Experimentally, CaB2O4 (Pccn) has a volume of 10.35 Å³/atom (diffraction).
Task: estimate the r2SCAN result for CaB2O4 (C2).
Answer: volume 9.0 Å³ per atom

Q: What does r2SCAN give for Tm(SeO₃)Br (P2₁/m, No. 11)?
A: The crystal density is 5.04 g/cm^3 and the energy relative to the most stable decomposition products is -8 meV atom⁻¹.

Experimentally, CeIr2Sn2 (P4/nmm) has a volume of 20.33 Å³/atom (diffraction).
Q: What does r2SCAN give for CeIr2Sn2 (P4/nmm)?
A: The volume is 21.6 Å³ per atom.

Q: What does r2SCAN+U+rVV10 give for LiNbO3-type FeScO₃ (R3c, No. 161)?
A: The net magnetic moment μ is 0.00 μB per atom.

Measurements on PbSnS2 (Pnma) find an optical gap of 1.05 eV.
Q: What does HSE06 give for PbSnS2 (Pmc21)?
A: The theoretical band-gap energy is 1.28 eV.

Task: estimate the PBEsol+U+V result for MnH₂P₂O₅ (C2, No. 5).
Answer: PBEsol+U+V d-orbital weight at the VBM 12 %, average U value from linear response theory 7.80 eV and average metal–ligand intersite Hubbard V from linear response 1.86 eV

Task: estimate the PBE result for Cs₄CrS₄ (R3c, No. 161).
Answer: net magnetic moment μ 0.22 μB per atom

Measurements on Mn5O8 (C2/m) find a density of 4.85 g/cm³ (monoclinic, 293 K).
Task: estimate the r2SCAN+U result for Mn₅O₈ (C2/m, No. 12).
Answer: crystal density 4.86 g/cm^3